First-principles data

| Compound | Symmetry | System | Theory | Result | experiment |
|---|---|---|---|---|---|
| Zn3SeS2 | I-4m2 | - | r2SCAN | D_calc 4.56 g/cm3; formation energy with respect to competing phases 8 meV per atom; atomisation energy per atom 3.06 eV per atom | - |
| LaTh3C4 | R-3m | - | r2SCAN | D_calc 9.48 g/cm3; atomisation energy per atom 6.81 eV per atom; density of states at the Fermi level 0.477 per eV per atom | - |
| LaVO4 | I41/a | neutral O vacancy, O-rich | r²SCAN+rVV10 | formation energy 5.21 eV | - |
| TaSi2 | Fddd | - | r²SCAN, at 300 K with vibrations | V(300 K) from r2SCAN with phonon contributions 14.67 Å3/atom | TaSi2 (P6422): volume = 14.47 Å³/atom (diffraction) |
| ScRhV2O8 | Pnnm | - | r²SCAN+U | cell volume per atom 12.4 Å3/atom | - |
| Ti8ON4 | P-4m2 | V_{N}^× center | r2SCAN | change in net magnetic moment per vacancy 0.00 Bohr magnetons | - |
| Zr36In18N19 | P3m1 | - | r2SCAN | cell volume per atom 17.3 Å3/atom | - |
| FeAu(1 1 0) surface | P4/nmm | - | r2SCAN | surface energy per unit area 1.35 J m-2 | - |
| Ta3BeB5 | P-62m | (21-31) surface | r2SCAN | surface energy per unit area 2.71 J m-2 | - |
| CaPdGe3(1 1 1) surface | Pm-3n | - | r2SCAN | surface energy per unit area 0.66 J m-2 | - |
| Al2Ge2O7 | P-1 | - | r2SCAN | G 138 GPa; modulus of elasticity in tension 347 GPa | - |
| LiPtRhO4 | P2/m | - | r2SCAN | D_calc 7.58 g/cm3; formation energy with respect to competing phases 106 meV per atom; atomisation energy per atom 4.47 eV per atom | - |